Computed values

Crystal & Space group & Case & experimental value & Method & Remark & Result \\
\hline
InAlO3 & R3m & +0.5% uniaxial strain along [11-20] & - & DFT-PBEsol & without LO-TO splitting & top zone-centre optical mode 648 cm-1 \\
SiGe & P6$_{3}$mc, #186 & ε$_{biax}$ = +1% in the (10$\bar{1}$0) plane & Si0.5Ge0.5 (diamond-type random alloy, Fd-3m): highest zone-centre phonon = 490 cm⁻¹ (film, 300 K, Raman scattering) & PBE0-1/3 & without LO-TO splitting & top zone-centre optical mode 427 cm-1 \\
Ta$_{2}$MnRu & Fm$\bar{3}$m, #225 & - & - & HSE12 & - & cell volume per atom 14.9 Å³/atom \\
CdHgSTe & R3m, #160 & ε$_{biax}$ = -3.6% in the (10$\bar{1}$0) plane & - & DFT-r2SCAN & - & strain energy per atom 15.92 meV/atom; mean in-plane stress (negative in compression) -2.358 GPa \\
MgNiO2 & P4/mmm & - & - & r²SCAN+rVV10 & - & magnetization M 0.50 μB/atom \\
Si$_{3}$Te$_{4}$ & R$\bar{3}$m, #166 & - & - & N12 & doubtful: it includes the strain energy of another functional's geometry & heat of formation 0.13 eV per atom \\
Hf$_{4}$InPtN$_{2}$ & P$\bar{6}$m2, #187 & - & - & PET-OMat-S (machine-learned potential) & - & frequency of the lowest Γ-point optical mode (negative values denote imaginary frequencies) 46.87 cm-1 \\
MgCd$_{3}$S$_{4}$ & P3m1, #156 & - & - & DFT (LDA) & - & cell volume per atom 23.4 Å³/atom \\
Cu$_{2}$CdPbS$_{2}$Se$_{2}$ & Fmm2, #42 & - & - & DFT-r2SCAN & - & computed electronic band gap 0.00 eV \\
TaV2Si6 & C222 & - & - & PBEsol+DMFT & - & largest persistent d-electron local moment in the paramagnet 0.201 μB; maximum short-time (τ = 0) d-shell moment 1.838 μB; m*/m$_{band}$ 1.161 \\
AgPtCu$_{4}$ & F$\bar{4}$3m, #216 & - & - & DFT-r2SCAN & - & theoretical density 11.84 g/cm3; average nearest-neighbour interatomic distance 2.535 Å; a-axis length 6.786 Å; avg. NN distance at the Ag site (16 neighbors) 2.845 Å \\
V$_{4}$As$_{2}$CN & P$\bar{3}$m1, #164 & - & - & DFT (LDA) & - & cell volume per atom 11.2 Å³/atom \\
WNi$_{2}$Au & P4/mmm, #123 & same cell size and shape as WNi$_{2}$Cu & - & DFT-r2SCAN & - & phonon resistivity ρ$_{ph}$ perpendicular to c at room temperature 7.477 μΩ·cm; phonon-limited resistivity along the c axis at room temperature 8.571 μΩ·cm; electron-phonon coupling constant λ 0.272; mean free path l$_{e}$ of conduction electrons at room temperature 12.84 nm \\
PbCdSnS$_{3}$ & P3m1, #156 & ε$_{biax}$ = -1.5% in the (0001) plane & - & DFT-HSE06 & - & strain perpendicular to the (0001) plane 1.522 % \\
CoPtGe & F$\bar{4}$3m, #216 & same cell size and shape as RhPtGe & - & DFT-PBEsol & doubtful & magnetization M 0.00 μB/atom \\
MgMoN2 & P63/mmc & +4.5% biaxial strain in the (10-10) plane, other dimensions held & - & vdW-DF3-opt1 & without LO-TO splitting & top zone-centre optical mode 700 cm-1 \\
Cs$_{2}$PuBr$_{6}$ & P$\bar{3}$m1, #164 & - & - & HSE06+SOC & - & magnetization M 0.40 μB/atom \\
Pt5Al3 & Cmmm & - & - & EAM (force field) & doubtful: it relaxed to a cell whose proportions differ from the given one's by over 8% & frequency of the lowest Γ-point optical mode (negative values denote imaginary frequencies) 67.61 cm-1 \\
BaCd$_{3}$Sn$_{2}$O$_{8}$ & Pm, #6 & - & - & DFT-PBEsol & - & heat of formation -1.60 eV per atom \\
Mg$_{2}$SrS$_{3}$ & P$\bar{3}$m1, #164 & - & - & DFT (LDA) & - & elastic modulus C$_{13}$ 45.63 GPa; elastic modulus C$_{33}$ 134.5 GPa; elastic modulus C$_{44}$ 49.31 GPa; Voigt-Reuss-Hill Poisson ratio ν$_{VRH}$ 0.251; polycrystalline longitudinal elastic wave velocity v$_{l}$ 6.332 km/s; aggregate shear-wave velocity V$_{S}$ 3.653 km/s \\
Co2Fe & C2/c & +2.4% uniaxial strain along [010] & - & DFT-PBEsol & without LO-TO splitting & top zone-centre optical mode 308 cm-1 \\
CaScZn$_{4}$ & Pmmm, #47 & - & - & DFT-PBEsol & without LO-TO splitting & top zone-centre optical mode 236 cm-1 \\
ScGaAl$_{2}$N$_{4}$ & P3m1, #156 & -0.5% [0001] uniaxial strain & - & DFT-r2SCAN & - & cell volume per atom 11.6 Å³/atom \\
cubic ReO3 & Pm-3m & - & band gap = 0 eV (metallic, no gap) & MS1 & - & computed electronic band gap 0.00 eV \\
MgBe3Se3Te & Pmm2 & - & - & DFT-PBEsol & without LO-TO splitting & top zone-centre optical mode 555 cm-1 \\
GaB & R3m & - & - & DFT-HSE06 & - & computed electronic band gap 0.00 eV \\
Mo$_{2}$C (dimolybdenum carbide) & P$\bar{3}$m1, #164 & - & - & DFT (LDA) & - & cell volume per atom 12.1 Å³/atom \\
Pt$_{3}$Zn$_{5}$ & Cmmm, #65 & - & - & MVS & - & computed electronic band gap 0.00 eV \\
CrNi2 & Cmcm & on the lattice of WNi2 & - & SevenNet-0 (machine-learned potential) & without LO-TO splitting & top zone-centre optical mode 210 cm-1 \\
Sc2Li & P21/m & - & - & DFT (LDA) & - & average DOS within approximately ±0.4 eV of the Fermi level 1.427 states/eV per atom \\
AgAlCl3Br & P1 & - & - & DFT (LDA) & without LO-TO splitting & top zone-centre optical mode 481 cm-1 \\
CaInP & P3m1, #156 & - & - & HLE17 & - & direction-averaged hole mass m$_{h}$ (harmonic mean) 0.342 m₀ \\